Within evGW0 from r2SCAN, AlHg2AgTe4 (I-42m, #121) is found to have an Eg^dir (evGW₀) of 1.08 eV.
Within evGW0 from r2SCAN, PtK2As2Se6 (P-3, #147) is found to have an Eg^dir (evGW₀) of 2.06 eV.
GaInMgO4 (R3m, #160) was studied in evGW0 from r2SCAN, where its Eg^dir (evGW₀) equals 4.71 eV.
zinc-blende Ge0.5Si0.5 was studied in evGW0 from r2SCAN, where its Eg^dir (evGW₀) equals 2.77 eV.
Within evGW0 from r2SCAN, K2Pb2O3 (I213) is found to have an Eg^dir (evGW₀) of 3.14 eV.
MgZn3Se4 (I-42m) was studied in evGW0 from r2SCAN, where its Eg^dir (evGW₀) equals 3.37 eV.
ZnCdGe2As4 (I-4, #82) was studied in evGW0 from r2SCAN, where its Eg^dir (evGW₀) equals 0.80 eV.
zinc silicate-II was studied in evGW0 from r2SCAN, where its Eg^dir (evGW₀) equals 6.18 eV. As measured, Zn2SiO4 (willemite, R-3) has a band gap of 5.4 eV.
Within evGW0 from r2SCAN, alpha-strontium cyanamide is found to have an Eg^dir (evGW₀) of 6.84 eV.
SrZrGeO5 (C2/c) was studied in evGW0 from r2SCAN, where its Eg^dir (evGW₀) equals 6.62 eV.
Within evGW0 from r2SCAN, MgGeP2 (I-42d) is found to have an Eg^dir (evGW₀) of 2.40 eV. In the lab, MgGeP2 (sphalerite, F-43m) shows a band gap of 2.0 eV.
Within evGW0 from r2SCAN, SrAg2SnS4 (I222) is found to have an Eg^dir (evGW₀) of 2.21 eV.
Within evGW0 from r2SCAN, Tl3AsSe3 (thallium arsenic selenide) (R3m, #160) is found to have an Eg^dir (evGW₀) of 1.40 eV. In experiments on Tl3AsSe3 (R3m), the band gap is 1.3 eV.
Within evGW0 from r2SCAN, Na2CN2 (disodium cyanamide) (C2/m, #12) is found to have an Eg^dir (evGW₀) of 6.77 eV.
Sn2GeSi (I-42d) was studied in evGW0 from r2SCAN, where its Eg^dir (evGW₀) equals 0.57 eV.
Within evGW0 from r2SCAN, PtSi3P2 (P1, #1) is found to have an Eg^dir (evGW₀) of 1.77 eV.
Within evGW0 from r2SCAN, Mg2ZnS3 (Cc) is found to have an Eg^dir (evGW₀) of 5.10 eV.
Within evGW0 from r2SCAN, KGe2N3 (Cmc2_1, #36) is found to have an Eg^dir (evGW₀) of 3.79 eV.
Within evGW0 from r2SCAN, VMg2N3 (Cmc2_1, #36) is found to have an Eg^dir (evGW₀) of 4.05 eV.
Within evGW0 from r2SCAN, wurtzite-derived WZn3N4 is found to have an Eg^dir (evGW₀) of 4.21 eV.
Ba2In2O5 (barium indate) (Ima2, #46) was studied in evGW0 from r2SCAN, where its Eg^dir (evGW₀) equals 2.74 eV. In experiments on Ba2In2O5 (Ima2), the optical gap is 2.94 eV (at an unstated temperature, by diffuse reflectance spectroscopy, on a polycrystal).
Within evGW0 from r2SCAN, AlGeTe (R-3m, #166) is found to have an Eg^dir (evGW₀) of 1.49 eV.
scheelite-type ScVO4 (I41/a) was studied in evGW0 from r2SCAN, where its Eg^dir (evGW₀) equals 4.55 eV. In the lab, ScVO4 (I41/amd) shows an optical gap of 3.49 eV (77 K, lowest band of the luminescence excitation spectrum).
Within evGW0 from r2SCAN, InS (indium monosulfide) (I4/mmm, #139) is found to have an Eg^dir (evGW₀) of 1.71 eV. In experiments on InS (β, orthorhombic), the smallest direct gap is 2.58 eV.
Within evGW0 from r2SCAN, chalcopyrite BeSnAs2 (I-42d) is found to have an Eg^dir (evGW₀) of 1.76 eV.
Within evGW0 from r2SCAN, orthorhombic silver indium sulfide is found to have an Eg^dir (evGW₀) of 1.81 eV. When AgInS2 (Pna21) is measured, the band gap is 1.98 eV (300 K, polarized electroreflectance).
Within evGW0 from r2SCAN, Pt2TlS3 (P-3m1, #164) is found to have an Eg^dir (evGW₀) of 1.47 eV.
In2SiS3 (P-1, #2) was studied in evGW0 from r2SCAN, where its Eg^dir (evGW₀) equals 2.61 eV.
Ag2CdSiTeS3 (Cm) was studied in evGW0 from r2SCAN, where its Eg^dir (evGW₀) equals 2.00 eV.
Within evGW0 from r2SCAN, wurtz-kesterite ZnAg2SiS4 is found to have an Eg^dir (evGW₀) of 3.40 eV. In the lab, ZnAg2SiS4 (Pc) shows an optical gap of 3.28 eV.
Within evGW0 from r2SCAN, Zn3(BO3)(PO4) (zinc borate phosphate) (Pna2_1, #33) is found to have an Eg^dir (evGW₀) of 6.79 eV.
MgSnP2 (I-42d) was studied in evGW0 from r2SCAN, where its Eg^dir (evGW₀) equals 2.39 eV.